Calculated properties

formula & symmetry & theory & estimated Stokes shift of Ce³⁺ [eV] & estimated width of each of Ce³⁺'s two emission bands at 300 K [meV] \\
\hline
Cs$_3$Rb$_3$Sr$_4$Nb$_2$O$_{12}$ & C2/m & an estimate of Ce³⁺'s light (PBEsol ΔSCF and a learned potential's force constants) & 0.46 & 285 \\